Compound  Space group  System  Theory  Result  lab value
Mo$_{2}$NbCrO$_{10}$  P4/n  -  r²SCAN+U  overpotential of oxygen evolution 0.24 V; free energy of the step from OH to O 1.30 eV; free energy of adsorbed OH 1.46 eV  -
CdCu$_{15}$LaSr$_{39}$O$_{64}$  P1  -  r²SCAN+U  density 5.49 g/cm³; energy above competing phases 51 meV/atom  -
GeB$_{4}$O$_{7}$  Pmn2$_{1}$  -  HSE  calculated least direct gap 6.75 eV; calculated band gap with spin-orbit coupling 6.43 eV; density 3.74 g/cm³; energy above competing phases 39 meV/atom  -
CsNaF2  Pnma  -  r²SCAN+rVV10  density 4.36 g/cm³; energy above competing phases 36 meV/atom; cohesive energy 3.84 eV/atom  -
Ti$_{2}$Au$_{2}$AgLiO$_{6}$  Cmcm  -  r²SCAN  energy of formation -2.03 eV per atom  -
orthorhombic PdS2  Pbca  -  r²SCAN+rVV10  net moment 0.00 μB per atom  -
SnAl$_{2}$Mn$_{3}$  P4/mmm  -  r²SCAN  density 6.01 g/cm³; cohesive energy 3.49 eV/atom; states at Fermi level 0.48 per eV per atom  -
BeNaSb  P6$_{3}$/mmc  -  r²SCAN+rVV10  volume 22.7 Å³ per atom  volume = 23.10 Å³/atom (diffraction)
Al4SiCN4  R3m  -  r²SCAN  volume 10.4 Å³ per atom  -
AlFe$_{3}$Mn  P2$_{1}$/c  -  r²SCAN  volume 12.6 Å³ per atom  -
Ti2V2C3  C2/m  (101) surface  r²SCAN  surface energy 2.31 J/m²  -
Cu$_{3}$Ac  Pnma  -  r²SCAN+rVV10  energy of formation -0.08 eV per atom  -
BAsO4  C2221  -  r²SCAN  energy of formation -1.81 eV per atom  -
ZnCdSeS  R3m  -  HSE  calculated least direct gap 1.63 eV  Cd0.5Zn0.5S0.5Se0.5 (wurtzite, P63mc): band gap = 2.45 eV (film, 300 K, optical transmission)
TaSiSb  P4/nmm  -  r²SCAN  bulk modulus 147 GPa  -
Al$_{2}$InMgAsSe$_{4}$  P1  -  r²SCAN+rVV10  density 4.17 g/cm³; energy above competing phases 52 meV/atom; cohesive energy 3.79 eV/atom  -